r²SCAN+U gives Cu2FeO2(BO3) ludwigite a shear modulus of 63 GPa and a Young's modulus of 165 GPa.
r²SCAN+rVV10 gives the indium bismuth phosphide In8BiP7 in F-43m a shear modulus of 30 GPa and a Young's modulus of 78 GPa.
r2SCAN gives intermetallic VMo3 in Fm-3m a shear modulus of 109 GPa and a Young's modulus of 287 GPa.
r²SCAN+rVV10 predicts that the rubidium selenide RbSe4 in Pbcm has a shear modulus of 5 GPa and a Young's modulus of 15 GPa.
r2SCAN gives BaMg2(PO4)2 in P-3 a shear modulus of 25 GPa and a Young's modulus of 68 GPa.
r²SCAN+U predicts that the iron oxide Fe9O10 in P-1 has a shear modulus of 65 GPa and a Young's modulus of 172 GPa.
r2SCAN predicts that alpha-germanium monotelluride in R3m has a shear modulus of 24 GPa and a Young's modulus of 57 GPa. Experiment gives it a shear modulus of 20 GPa (resonant ultrasound spectroscopy at room temperature) and a Young's modulus of 50.9 GPa (resonant ultrasound spectroscopy at room temperature).
r2SCAN predicts that Ba2P7I in P2_1/m has a shear modulus of 17 GPa and a Young's modulus of 42 GPa.
PBEsol predicts that intermetallic CoSn in P2_13 has a shear modulus of 59 GPa and a Young's modulus of 157 GPa.
r2SCAN predicts that the hafnium tantalum nitride HfTa3N6 in P2_1/m has a shear modulus of 178 GPa and a Young's modulus of 451 GPa.
r2SCAN predicts that ζ-dimanganese nitride has a shear modulus of 86 GPa and a Young's modulus of 205 GPa.
r2SCAN gives Ba2LuNbO6 in Fm-3m a shear modulus of 94 GPa and a Young's modulus of 234 GPa.
r2SCAN gives Sc7Ge2Te2 in C2/m a shear modulus of 44 GPa and a Young's modulus of 112 GPa.
r2SCAN gives Zn2Sn2As3N in C2 a shear modulus of 39.7 GPa and a Young's modulus of 101 GPa.
r2SCAN gives the scandium ruthenium silicide Sc3RuSi3 in Pnma a shear modulus of 78 GPa and a Young's modulus of 193 GPa.
r2SCAN predicts that Be2SnGeP4 in I-4 has a shear modulus of 62 GPa and a Young's modulus of 149 GPa.
r2SCAN predicts that the scandium mercury nitride Sc3HgN in Pm-3m has a shear modulus of 95 GPa and a Young's modulus of 226 GPa.
r2SCAN predicts that PbSiO4 in I-4 has a shear modulus of 8 GPa and a Young's modulus of 20 GPa.
r²SCAN+U predicts that lanthanum(III) molybdate in C2/c has a shear modulus of 29 GPa and a Young's modulus of 74 GPa.
r²SCAN+rVV10 gives the cesium mercury telluride CsHgTe in Immm a shear modulus of 10 GPa and a Young's modulus of 25 GPa.
r²SCAN+rVV10 predicts that Cd5OS4 in I-4m2 has a shear modulus of 15 GPa and a Young's modulus of 42 GPa.
r2SCAN predicts that Zr2Mn3Ni in P63/mmc has a shear modulus of 77 GPa and a Young's modulus of 187 GPa.
r2SCAN gives intermetallic TaNi in R-3m a shear modulus of 108 GPa and a Young's modulus of 281 GPa.
r²SCAN+rVV10 gives BaSiTe3 in P-1 a shear modulus of 11 GPa and a Young's modulus of 27 GPa.
r2SCAN predicts that V2Cr2C3 in C2/m has a shear modulus of 137 GPa and a Young's modulus of 334 GPa.
r2SCAN predicts that the thulium copper nickel oxide TmCu3Ni4O12 in Im-3 has a shear modulus of 101 GPa and a Young's modulus of 265 GPa.
r2SCAN gives sodium metaborate in R-3c a shear modulus of 23 GPa and a Young's modulus of 60 GPa.
r2SCAN gives the lithium strontium copper nitride Li3SrCuN2 in I4_1md a shear modulus of 37 GPa and a Young's modulus of 95 GPa.
r2SCAN predicts that the sodium iridium sulfide NaIrS2 in R-3m has a shear modulus of 43 GPa and a Young's modulus of 108 GPa.
r2SCAN gives K2AsS3 in C2/m a shear modulus of 8 GPa and a Young's modulus of 21 GPa.
r2SCAN predicts that the calcium aluminum chromium oxide Ca2AlCrO5 in Ima2 has a shear modulus of 83 GPa and a Young's modulus of 210 GPa.
r²SCAN+U predicts that åkermanite-type Sr2CoSi2O7 has a shear modulus of 43 GPa and a Young's modulus of 112 GPa.